Simulation summary

TPSS gives ErO8V2Y in I-4 a total magnetic moment per atom of 0.2 μB per atom.
r2SCAN+rVV10 predicts that BaMoO8P2 in C2/m (-0.8% equibiaxial strain in (001)) has a total magnetic moment per atom of 0.2 μB per atom.
PBE gives Bi2LaNd in R-3m (-1.5% equibiaxial strain in (0001)) a total magnetic moment per atom of 0.8 μB per atom.
PBEsol predicts that LaO6Ti2Y in Pm (constrained to the LaYSc2O6 lattice) has a total magnetic moment per atom of 0.2 μB per atom.
SCAN gives O6Pb2TaTi in P4/mmm (+0.8% [110] uniaxial strain) (remark: doubtful) a total magnetic moment per atom of 0.1 μB per atom.
SCAN predicts that Co5FeMnPt in Pmmm (+1% [010] uniaxial strain) has a total magnetic moment per atom of 2.0 μB per atom.
r2SCAN gives κ-AlCFe3 in Pm-3m (-0.75% equibiaxial strain in (110)) a total magnetic moment per atom of 0.9 μB per atom.
vdW-DF-cx predicts that Cr3Fe3Sn2 in P-6m2 (uniaxial ε_[0001] = +2%, ε_⊥ = 0) has a total magnetic moment per atom of 0.9 μB per atom.
WC predicts that B4Fe2Mo in Immm (+2.25% equibiaxial strain in (100)) has a total magnetic moment per atom of 0.2 μB per atom.
PBE+U predicts that Fe11O16Zn in P-4m2 has a total magnetic moment per atom of 1.9 μB per atom. In the lab, Zn0.25Fe2.75O4 (alloy, Fd-3m) shows a saturation moment per atom of 0.6462 μB (nanostructure, 5 K, magnetometry).
LDA predicts that Br5Cd2ClFe in P3m1 (-2.25% equibiaxial strain in (0001)) has a total magnetic moment per atom of 0.4 μB per atom.
WC gives AgF4Ni in Cmmm a total magnetic moment per atom of 0.2 μB per atom.
PBEsol predicts that Ni2O4Zn in Imma (-2.25% [100] uniaxial strain) has a total magnetic moment per atom of 0.1 μB per atom.
PBE predicts that HfO6RuSr2 in P4/mmm (-2.4% equibiaxial strain in (100), other strain components zero) (remark: doubtful) has a total magnetic moment per atom of 0.1 μB per atom.
r2SCAN predicts that FeMn2O8V2 in Cmce has a total magnetic moment per atom of 0.0 μB per atom.
LDA predicts that MnRbTe2 in I-4m2 (+3% equibiaxial strain in (001)) has a total magnetic moment per atom of 1.0 μB per atom.
PBE gives PbCaRu2O6 in I-42m a total magnetic moment per atom of 0.3 μB per atom.
r2SCAN0 predicts that Br6NiSn in R3 has a total magnetic moment per atom of 0.2 μB per atom.
WC predicts that Mn3PtZn4 in Cmmm has a total magnetic moment per atom of 1.2 μB per atom.
PBEsol predicts that A-type Eu2O3 in P-3m1 has a total magnetic moment per atom of 2.4 μB per atom.
PBE+U predicts that FeNa3O4Tl3 in P6_3mc has a total magnetic moment per atom of 0.0 μB per atom.
WC gives CoCuW6 in Pm-3 a total magnetic moment per atom of 0.2 μB per atom.
PBE gives cubic SrRuO3 in Pm-3m (remark: doubtful) a total magnetic moment per atom of 0.3 μB per atom. Experiment gives SrRuO3 (orthorhombic distorted perovskite (GdFeO3 type), Pnma) a saturation moment per atom of 0.28 μB (high-field magnetization).
PBE predicts that HfO4V in I-4m2 (-3% equibiaxial strain in (001)) has a total magnetic moment per atom of 0.2 μB per atom.